Crystal; Space group; Case; Method; Remark; Result; measured
SrCuBr4; I4/mcm, tetragonal; -; DFT (PBEsol); -; net spin moment 0.08 Bohr magnetons per atom; -
InGa2BAs4; R3m, rhombohedral; biaxial ε∥ = -2.4%, (0001) plane; r2SCAN meta-GGA; without LO-TO splitting; highest optical phonon frequency at Γ 628 cm⁻¹; -
Ge3Si; R3m, rhombohedral; -; r2SCAN meta-GGA; -; volume 22.0 Å³/atom; -
N2S3O; Cc, monoclinic; -; r²SCAN+rVV10; -; calculated band gap Eg 2.35 eV; -
CdTiSeO6; P312, trigonal; in the CdTiTeO6 lattice; GW (G0W0 from r²SCAN); -; calculated band gap Eg 2.95 eV; -
TaNb2MoP4; P3m1, trigonal; in the TaW2MoP4 lattice; HSE06 hybrid DFT; -; calculated band gap Eg 0.00 eV; -
beta-tellurium trioxide; -; +3% [0001] uniaxial strain, lateral dimensions fixed; HSE06 hybrid DFT; -; calculated band gap Eg 2.49 eV; unstrained TeO3 (VF3-type rhombohedral (phase I, beta-TeO3), R-3c): band gap 3.25 eV (powder)
BeCdSSe; Pmc21, orthorhombic; -; r²SCAN+D3(BJ); -; reciprocal of the direction-averaged inverse hole effective mass 0.481 m0; -
CsK2BiF6; R3; -; evGW@r²SCAN; -; calculated smallest valence-to-conduction band gap at the same k-point 8.773 eV; -
BaSrOsH6; F-43m, cubic; -; DFT (PBEsol); -; "reciprocal of the direction-averaged inverse hole effective mass 3.706 m0; VRH shear modulus G 24.62 GPa; Hill Young's modulus EH 63.45 GPa; highest phonon frequency at q = 0 for the cell used in the calculation 1876 cm⁻¹; enthalpy of mixing ΔH_mix from the Fm-3m end members Ba2OsH6 and Sr2OsH6 12.01 meV/atom; ν (Hill average) 0.289"; -
Co4PtAl5; P4/mmm, tetragonal; -; r2SCAN meta-GGA; without LO-TO splitting; highest optical phonon frequency at Γ 423 cm⁻¹; -
Ni2In3; P-3m1, trigonal; uniaxially strained by +1.6% along [11-20]; DFT (PBEsol); -; volume 17.4 Å³/atom; unstrained Ni2In3 (P-3m1): volume 17.65 Å³/atom (diffraction)
SrCaAsI; R3m, rhombohedral; -; DFT (PBEsol); -; "lowest ω_opt(Γ) (< 0 if imaginary) 60.25 cm⁻¹; direction-averaged optical dielectric constant 6.415; isotropic average of the lattice thermal conductivity tensor at 300 K 1.595 W/m-K; lattice contribution to the thermal conductivity normal to the c axis at 300 K 1.861 W/m-K; c-axis lattice thermal conductivity at 300 K 1.064 W/m-K; directionally averaged lattice thermal conductivity at 300 K without isotope scattering 1.600 W/m-K"; -
chalcopyrite beryllium silicon nitride; -; biaxial ε∥ = -0.75%, (100) plane; PET-OMat-S (machine-learned potential); -; volume 8.4 Å³/atom; unstrained BeSiN2 (Pna21): volume 8.36 Å³/atom (diffraction)
TiCoSi; P-62m; +2.4% uniaxial strain along [11-20]; HSE06 hybrid DFT; -; volume 12.7 Å³/atom; -
MgY2Zn; Fm-3m, cubic; -; DFT (PBEsol); -; "density 4.648 g cm⁻³; ⟨dNN⟩ 3.143 Å; lattice parameter along the a axis 7.258 Å; average of the 8 shortest interatomic distances from the Y site 3.143 Å"; -
Be3Hg2ZnTe6; P3m1, trigonal; -; rev-vdW-DF2+U; doubtful: the gap is so narrow that the bands may be inverted; reciprocal of the direction-averaged inverse hole effective mass 0.149 m0; -
LiVF6; C2/m, monoclinic; uniaxially strained by -2.4% along [001]; r2SCAN meta-GGA; without LO-TO splitting; highest optical phonon frequency at Γ 689 cm⁻¹; -
MgZr2Ge; P4/mmm, tetragonal; -; SG4; -; calculated band gap Eg 0.00 eV; -
EuCa2Zn2; Cmmm; -; PBEsol+SOC; -; "average DOS within approximately ±0.2 eV of the Fermi level 1.275 states/eV per atom; highest spin magnetic moment among all atomic sites 6.650 Bohr magnetons; largest absolute orbital contribution to an atom's magnetic moment 0.240 Bohr magnetons"; -
TaNi2Ge3; P4/mmm, tetragonal; -; r2SCAN meta-GGA; -; volume 14.3 Å³/atom; -
magnesium aluminum oxide spinel; -; biaxial ε∥ = -1.6%, (111) plane; r2SCAN meta-GGA; -; calculated band gap Eg 6.39 eV; -
Mn3Si; Fm-3m; -3.6% uniaxial strain along [001]; PET-OMat-S (machine-learned potential); without LO-TO splitting; highest optical phonon frequency at Γ 367 cm⁻¹; -
NbIr4; I4/m, tetragonal; -; HISS; -; volume 14.5 Å³/atom; -
Y3Zn2Si; P4/mmm, tetragonal; -; rev-vdW-DF2; -; average DOS within approximately ±0.2 eV of the Fermi level 0.691 states/eV per atom; -
Ba2LiAgP2; C2/m, monoclinic; -; MACE-MPA-0 (machine-learned potential); -; ΔEf -0.83 eV/atom; -
SrPt3Ga2; P6/mmm, hexagonal; -; DFT-LDA; -; volume 17.7 Å³/atom; -
TiSeTe; P3m1; -; rVV10; -; volume 25.4 Å³/atom; -
Rb2InAsI6; R3, rhombohedral; at 1 GPa; HISS+SOC; doubtful: the k-points may have missed a band edge, or a crossing of bands; calculated band gap Eg 0.29 eV; -
Lu4N2S2Se; C2/m; -; HSE06 hybrid DFT; -; calculated band gap Eg 2.36 eV; -
TaPtTl; F-43m; -; DFT (PBEsol); doubtful; "direction-averaged optical dielectric constant 22.61; mean long-wavelength refractive index 4.755"; -
KHg2AlS4; I222, orthorhombic; -; r²SCAN+rVV10+SOC; -; volume 25.1 Å³/atom; -